ScCrTaO7 [C2/m]
functional: r2SCAN+rVV10
volume: 14 Å³/atom

CaSc₂S₄ [Pnma]
functional: r2SCAN meta-GGA
net magnetic moment: 0.0 μB/atom

ScTiPt₂ [P2₁/m]
functional: r2SCAN meta-GGA
net magnetic moment: 0.0 μB/atom

Fe₂IrBe [Imma]
functional: r2SCAN with spin-orbit coupling in second variation
orbital moment of the most magnetic atom in r2SCAN: 0.077 μB

CuMgFeO3 [Pbca]
functional: r2SCAN+U
net magnetic moment: 0.0 μB/atom

Ag₂RhSiSe₅ [C2/m]
functional: HSE06+D3
formation energy: -0.4 eV/atom

Na₃Mg₃Hf₇TaN₁₄ [R3]
functional: GGA-PBEsol
density: 9.24 g/cm³
energy above competing phases: 50 meV/atom

Sn₃S₅ [P2₁/m]
functional: r2SCAN+rVV10
density: 4.46 g/cm³
energy above competing phases: 12 meV/atom
cohesive energy: 3.73 eV/atom

Al₂CO [Pmc2₁]
functional: SCAN
formation energy: -1.5 eV/atom

MnV5Te6 [P-31m]
functional: r2SCAN meta-GGA
magnetisation μ0M in r2SCAN: 0.08 T

Ti4GeN3 [P63/mmc], (10-11) surface
functional: r2SCAN meta-GGA
surface energy: 1.8 J/m2

Cu₂Ga₂O₅ [Cmc2₁]
functional: r2SCAN meta-GGA
net magnetic moment: 0.0 μB/atom

NaAg₂F₆ [C2/c]
functional: HSE06 hybrid DFT
calculated least direct gap: 1.27 eV

Mn₇Pd₉ [I4/mmm], (1 1 1) facet
functional: r2SCAN meta-GGA
surface energy: 1.6 J/m2

Fe₂CoSi [P4/nmm]
functional: r2SCAN meta-GGA
largest atomic moment: 2.79 μB
magnetisation: 1.52 T
size of the spin polarisation at Fermi level: 26 %
lead of parallel spins over the best other order: 112 meV per magnetic atom
lab value: Fe2CoSi (inverse Heusler Xa (Hg2CuTi type), F-43m): saturation moment per atom 1.248 μB

Bi2FeTe5 [P2/m]
functional: r2SCAN+rVV10
formation energy: -0.1 eV/atom

Cr₃Si₄O₁₂ [C2]
functional: r2SCAN+U+rVV10
shear modulus: 81 GPa
Young's modulus: 205 GPa

NiP [Cmc21]
functional: r2SCAN meta-GGA
mass that the first step takes up as S: 35.8 %

BaMn₂As₂ [I4/mmm]
functional: r2SCAN meta-GGA
density: 5.64 g/cm³
energy above competing phases: -183 meV/atom
cohesive energy: 3.84 eV/atom

Cu₃AsTe₄ [Cm], (2 0 1) facet
functional: r2SCAN+rVV10
surface energy: 0.4 J/m2

Mn₂GaGe [I4/mmm], (1 1 2) facet
functional: r2SCAN meta-GGA
work function: 4.4 eV

MgZr₂SnO₆ [Pc]
functional: r2SCAN+rVV10
formation energy: -3.1 eV/atom

Ca9Sn3O [P-3m1]
functional: r2SCAN meta-GGA
bulk modulus: 40 GPa

Ba₂MnAlN₃ [P6₃mc]
functional: r2SCAN meta-GGA
net magnetic moment: 0.4 μB/atom

AgMnSbO₄F₂ [P1̄]
functional: r2SCAN+U+rVV10
density: 5.23 g/cm³
energy above competing phases: 70 meV/atom

NbSbO₄ [Pna2₁]
functional: HSE06 hybrid DFT
net magnetic moment: 0.0 μB/atom

FeO [P4₂/mmc], (2 0 1) facet
functional: r2SCAN meta-GGA
work function: 3.9 eV
lab value: FeO (NaCl type, Fm-3m): work function 3.85 eV

CoGaSb₂ [P1̄]
functional: r2SCAN+rVV10
density: 7.27 g/cm³
energy above competing phases: 236 meV/atom
cohesive energy: 3.35 eV/atom
states at Fermi level: 0.41 per eV per atom

Li(CF₄)₃(PF₆) [P1̄]
functional: GW (G0W0@r2SCAN)
calculated band gap: 13.6 eV

Ta2ReMn [Fm-3m]
functional: r2SCAN meta-GGA
net magnetic moment: 0.0 μB/atom

BeSnBi₂ [I4/mmm]
functional: r2SCAN+rVV10
net magnetic moment: 0.0 μB/atom

NaFe₄N₄ [I4/m], (3 1 0) facet
functional: r2SCAN meta-GGA
surface energy: 1.2 J/m2